DFT (PBEsol) gives RbSc2TlSe4 (P-6m2) (constrained to the RbY2TlSe4 lattice) a conduction-band effective mass of 0.96 m_0.
HSE06 hybrid DFT predicts that NaCrS2 (P-3m1) has a G_VRH of 40.69 GPa, a Young's modulus (Voigt–Reuss–Hill average) of 100.9 GPa, an elastic stiffness constant C11 of 141.1 GPa, an elastic stiffness constant C12 of 40.28 GPa, an elastic stiffness constant C13 of 27.62 GPa and an elastic stiffness constant C33 of 114.7 GPa.
rev-vdW-DF2 gives ScSb3Se6 (R-3m) (under biaxial strain of +0.5% in the (0001) plane) an energy relative to the unstrained structure of 0.354 meV/atom and an avg. in-plane stress (+ = tension) of 0.459 GPa.
ωB97X gives Cu2ZnGeS3Te (P1) a theoretical energy gap of 5.49 eV.
rVV10 predicts that CrTeBr (C2/m) has a volume per atom of 26.9 A^3/atom.
As measured, SO2 (Aea2) has a volume of 18.45 Å³/atom (143 K, diffraction). SevenNet-l3i5+D3(BJ) (machine-learned potential) predicts that SO2 (P21) (remark: doubtful: it relaxed to a cell whose proportions differ from the given one's by over 8%) has a volume per atom of 17.5 A^3/atom.
r2SCAN meta-GGA predicts that BaCo2Ge (P63/mmc) (remark: doubtful) has a volume per atom of 21.7 A^3/atom.
r2SCAN meta-GGA gives NbW4Mo5 (P4/mmm) a volume per atom of 16.0 A^3/atom.